With LDA, we obtain for a nanosheet of hexagonal BN [P-6m2] (thickness of 2 layers) a calculated smallest direct gap of 4.442 eV. As measured, BN (hexagonal (layered), P63/mmc) has a smallest direct gap of 6.42 eV (film, 300 K, photocurrent excitation spectroscopy). Calculations on monoclinic HfZrV2Te8 [P2/m] with LAK yield a calculated band gap of 0.0 eV. Calculations on hexagonal TiAl (11-20) [P-6m2] (5.8-Å-thick slab) with LDA (remark: doubtful: it includes the strain energy of another functional's geometry) yield a surface energy of 1.7 J/m². Calculations on the (100) surface of SrBiO2Cl [Cmcm] (8.5 Å film) with r2SCAN yield an ionization potential of 6.0 eV. Calculations on orthorhombic GeS [Pnma] with PBE0@PBE yield a calculated smallest direct gap of 2.411 eV. When it is measured, the smallest direct gap is 1.6 eV (single crystal, room-temperature absorption). Calculations on tetragonal WTeCrMoO12 [P4] with PBEsol yield a density of 5.371 g/cm³, a mean distance to the nearest neighbour of 1.811 Å, a lattice constant a of 5.115 Å, a lattice constant c of 7.698 Å, a mean distance from Mo to its 6 nearest neighbours of 1.916 Å and a mean distance from Cr to its 6 nearest neighbours of 1.833 Å. With LAK, we obtain for monoclinic Nb2Mo2Se5S [Pm] (remark: doubtful: it includes the strain energy of another functional's geometry) an energy of formation of -0.7 eV per atom. Calculations on an Au substitutional on Pt in NiAs-type PtSn [P6_3/mmc] (substitution level 1/16) with SevenNet-0 (machine-learned potential) yield a substitution energy of 0.9 eV.